Simulation summary

M-YTaO$_{4}$ by DFT (PBE) => a 7.030 Å, unit cell dimension b 11.07 Å, c-axis length 5.095 Å; vs lab value: b = 10.931 Å (powder X-ray diffraction, on the paper's own axes)
Cd4HgTe5 [Imm2] by PET-OMat-S (machine-learned potential) (remark: without LO-TO splitting) => highest Γ-point phonon frequency 143 cm^-1